Comparing methods with experiment: lattice constant a

L12 ScRh3. Calculations give 3.896 Å with r2SCAN, 3.884 Å with PBE0, 3.926 Å with PBE, 3.827 Å with HSE06+D3, 3.878 Å with vdW-DF-cx, 3.838 Å with LDA, 3.872 Å with PBEsol and 3.86 Å with revPBE+D3. Experiment gives 3.898 Å (diffraction), 3.903 Å (polycrystal), 3.9 Å (diffraction) and 3.909 Å (diffraction).

PbTiO3 (Pm-3m). Calculations give 3.882 Å with LDA. Experiment gives 3.96 Å (cubic perovskite), 3.97 Å (cubic), 3.961 Å (cubic perovskite) and 3.964 Å (cubic perovskite, cubic phase).

ZnI2 (R-3m). Calculations give 4.055 Å with rev-vdW-DF2. Experiment gives 4.25 Å (CdCl2 type).

Mn3GaC (Pm-3m). Calculations give 3.973 Å with r2SCAN. Measurements give 3.891 Å (polycrystal, X-ray diffraction), 3.896 Å (cubic antiperovskite, powder, 291 K, crystallographic study) and 3.884 Å (cubic antiperovskite).

NaBeAs (P63/mmc). Calculations give 3.815 Å with PBEsol, 3.834 Å with PBE and 3.814 Å with r2SCAN. In the lab it is 3.82 Å (Ni2In type, X-ray diffraction).

Sr2CuInO3S (P4/nmm). Calculations give 4.092 Å with HSE06 and 4.096 Å with r2SCAN. Measurements give 4.092 Å (powder XRD).

EuCuBi (P63/mmc). Calculations give 4.575 Å with PBEsol. Measurements give 4.61 Å (hexagonal ZrBeSi-type, single crystal, 180 K, single-crystal X-ray diffraction) and 4.622 Å.

ZrRe2 (P63/mmc). Calculations give 5.292 Å with PBE and 5.275 Å with r2SCAN. Measurements give 5.27 Å (polycrystal, powder XRD), 5.262 Å (MgZn2 type (C14), X-ray diffraction) and 5.267 Å (MgZn2 type (C14)).